DFT results

Zn2Au9 (space group C2/m, #12)
functional: DFT-PBEsol
volume: 16 Å³/atom

rocksalt CsF
functional: PET-MAD-S 1.6 (machine-learned potential)
volume: 27 Å³/atom
expt.: volume 27.11 Å³/atom (diffraction)